DFT results

crystal & symmetry & system & theory & remark & result & measured \\
\hline
Cu3SSe3V & R3m, rhombohedral & - & r2SCAN meta-GGA & - & Debye temperature from elastic constants 266.1 K & - \\
GeLi2S4Sn & Cm, monoclinic & - & r2SCAN meta-GGA & - & formation enthalpy -0.90 eV per atom & - \\
O8Sc2TaV & Amm2, orthorhombic & - & r2SCAN meta-GGA & - & m_e* 1.64 m0 & - \\
Al3NiRu2 & P4/mmm, tetragonal & - & MS-B86bl & - & volume per atom 12.9 A^3/atom & - \\
FeNiPdPt & Pmm2, orthorhombic & -3.6% biaxial strain parallel to (100) & MACE-MPA-0 (machine-learned potential) & - & total energy per atom referenced to zero strain 33.98 meV atom⁻¹; average in-plane stress (tensile positive) -11.94 GPa & - \\
HfNV2 & P4/nmm, tetragonal & - & r2SCAN meta-GGA & without LO-TO splitting & highest optical phonon frequency at Γ 524 1/cm & - \\
SSc6SnTe4 & C2/m, monoclinic & - & DFT (PBEsol) & - & calculated E_gap 0.00 eV & - \\
Se2Si & P6322, hexagonal & - & optB86b-vdW & - & volume per atom 34.1 A^3/atom & Se2Si (Ibam): volume = 28.28 Å³/atom (diffraction) \\
AuBa2La & Pmmn, orthorhombic & - & r2SCAN meta-GGA & - & D(E) averaged from about 0.2 eV below to about 0.2 eV above E_F 1.363 states/eV per atom & - \\
Ga2O6SbSc & R3, rhombohedral & - & HSE06 hybrid DFT & - & calculated E_gap 3.66 eV & - \\
CHCl3 & P63, hexagonal & at a pressure of 3 GPa & DFT-LDA & - & m_e* 1.11 m0 & - \\
As2NbTa & Imm2, orthorhombic & -2.4% biaxial strain parallel to (001) & r2SCAN meta-GGA & - & volume per atom 17.1 A^3/atom & - \\
In2SnZr5 & I4/mmm, tetragonal & - & PET-OMat-S (machine-learned potential) & - & formation enthalpy -0.35 eV per atom & - \\
F3NaZn & R3c, rhombohedral & - & vdW-DF3-opt2 & - & volume per atom 12.1 A^3/atom & F3NaZn (Pnma): volume = 11.72 Å³/atom (293 K, diffraction) \\
CsLiHgF6 & P-31c & - & PET-MAD-S 1.6 (machine-learned potential) & - & G_H 8.28 GPa; modulus of elasticity (Hill average) 22.47 GPa; highest Gamma-point phonon wavenumber of the calculated cell 481.7 1/cm; relative energy E_rel (reference: P312 ordering) -0.314 meV atom⁻¹; Poisson's ratio ν_H in the Hill approximation 0.356; polycrystalline longitudinal sound velocity 2.869 km s⁻¹ & - \\
ZrPt8 & I4/mmm & - & r2SCAN meta-GGA & - & lattice parameter along the a axis 8.449 Å; c-axis lattice parameter 3.973 Å; D_calc 19.34 g/cm³; mean distance to the closest neighbouring atom 2.797 Å & a = 8.411, c = 3.96 Å (polycrystal, X-ray diffraction at room temperature) \\
C2H18CdN2O12S2 & P-1, triclinic & at a pressure of 1 GPa & rVV10 & - & distance from cadmium to the furthest atom in its first coordination sphere 2.313 Å; ΔV/V_0 -2.325 % & - \\
Al10NbW & P312, trigonal & - & PET-OMat-S (machine-learned potential) & - & bulk modulus 110 GPa & - \\
AlFe7N2 & P4/mmm, tetragonal & - & HSE06 hybrid DFT & - & calculated E_gap 0.00 eV & - \\
MgSc2Se6Si & R-3, rhombohedral & - & HSE06 hybrid DFT & - & formation enthalpy -1.24 eV per atom & - \\
CoPtNi2Al4 & I4mm & - & DFT (PBEsol) & - & volume per atom 12.3 A^3/atom & - \\
AgAu3CuSn3 & P3m1, trigonal & -3% biaxial strain parallel to (10-10) & DFT (PBEsol) & - & D(E) averaged from about 0.2 eV below to about 0.2 eV above E_F 0.401 states/eV per atom; average in-plane stress (tensile positive) -1.909 GPa & - \\
CdCl6K2Sn & R3, rhombohedral & - & r2SCAN meta-GGA & - & bulk modulus 28 GPa & - \\
C18H10Cl2N2O4 & P21/c, monoclinic & at a pressure of 6 GPa & optB86b-vdW & - & calculated E_gap 0.00 eV & - \\